First-principles data

compound & space group & method & average volume per atom [Å^3/atom] & lab value \\
\hline
RbHgScTe3 & Cmcm & r²SCAN & 34.3 & - \\
Ge$_4$STe$_3$ & R3m & HSE & 26.8 & - \\
Cs$_2$F$_6$GaK & Fm$\bar{3}$m & r²SCAN & 18.1 & - \\
Li$_6$PbSi & P4/mmm & r²SCAN & 16.5 & - \\
CeGaSbO6 & P312 & r²SCAN & 12.5 & - \\
PSI & P21/c & HSE06+D3 & 26.8 & - \\
L12 Tl$_3$Y & - & r²SCAN & 26.5 & volume 25.63 Å³/atom (diffraction) \\
Ga2OSe2 & Cm & r2SCAN+rVV10 & 22.0 & - \\
TiTc2Al & Fm-3m & r²SCAN & 14.3 & - \\
InNa$_2$Sn & P$\bar{3}$m1 & r2SCAN+rVV10 & 26.9 & - \\
Re$_2$TaV & Fm$\bar{3}$m & r²SCAN & 15.1 & - \\
CaFNiP & P4/nmm & r²SCAN & 14.8 & - \\
CdLi$_2$Se$_2$ & P3m1 & r2SCAN+rVV10 & 21.0 & - \\
CMgN$_2$Ti$_2$ & Immm & r²SCAN & 9.9 & - \\
tetradymite-type Bi2Te2Se & R-3m & rVV10 & 34.5 & - \\
BCs$_3$O$_3$ & Pbam & r²SCAN & 22.8 & - \\